ordered Cd0.5Hg0.5Te (space group P3m1), under uniaxial strain of +1% in the [11-20] direction, other dimensions fixed
functional: GGA-PBE
calculated band gap: 0.00 eV

AgBr8In2Rb (space group P-1)
functional: GLLB-SC
calculated band gap: 2.19 eV

fluorite-type CoSi2, under uniaxial strain of +2% in the [111] direction, other dimensions fixed
functional: GGA-PBE
calculated band gap: 0.00 eV

O5SbTa (space group Pmma)
functional: GGA-PBE
calculated band gap: 0.25 eV

MgO2Pb (space group P4mm)
functional: HSE06@PBE
calculated band gap: 2.66 eV

PdPtS4, freestanding sheet, both in-plane lattice constants changed by -1.5%
functional: PBE0@PBE
calculated band gap: 2.45 eV

Cd2O7Sb2 (space group Fd-3m)
functional: HSE06@PBE
calculated band gap: 2.13 eV

BiGe2KO6 (space group I-42m)
functional: HSEsol
calculated band gap: 2.59 eV

F6NiRb2 (space group Fm-3m)
functional: GGA-PBE
calculated band gap: 1.85 eV

Ba2BiO6Ta (space group Pmm2)
functional: vdW-DF-C09
calculated band gap: 1.84 eV
observed: Ba2BiO6Ta (R-3): band gap = 3.2 eV (film, 40 nm, optical absorption)

GeS2Sb2Te2, freestanding sheet
functional: r²SCAN
calculated band gap: 0.95 eV

LuYGa2O6 (space group Imm2), on the lattice of LuYAl2O6
functional: B3LYP+D3(BJ)-ATM
calculated band gap: 6.57 eV

tetragonal O3PbTi (space group P4mm), at the lattice parameters of BaTiO3
functional: HSE06
calculated band gap: 2.91 eV

LuO4Ta (space group P-4m2)
functional: GW (G0W0@PBE)
remark: doubtful
calculated band gap: 2.55 eV

B4 MgS
functional: GGA-PBEsol
calculated band gap: 3.31 eV

ordered Sc0.5In0.5N (space group R-3m)
functional: GW (G0W0@PBEsol)
calculated band gap: 2.98 eV

cuprite (Cu2O), uniaxial strain ∥ [111]: +3%
functional: HSE06
calculated band gap: 2.01 eV
observed: unstrained Cu2O (Pn-3m): band gap = 2.1 eV (298 K)

Br3Ru (space group P63/mcm), (0001) biaxial strain, ε = -1.2%
functional: r2SCAN+rVV10
calculated band gap: 0.00 eV

P4Re3V (space group Pmm2)
functional: r²SCAN
calculated band gap: 0.00 eV

Li6SiMoO8 (space group Pm), +1.5% biaxial strain in the (001) plane
functional: PBE0@PBE
calculated band gap: 5.40 eV

cubic BaF2 (space group Fm-3m)
functional: GW (G0W0@PBE)
calculated band gap: 9.63 eV
observed: band gap = 10.5 eV

C2HfN3Ti4 (space group R3m), +1% biaxial strain in (0001), no Poisson relaxation
functional: r²SCAN
calculated band gap: 0.00 eV

O3SrZr (space group Imma)
functional: AM05
calculated band gap: 3.51 eV

ScIn2AlO6 (space group R3)
functional: optB86b-vdW
calculated band gap: 2.95 eV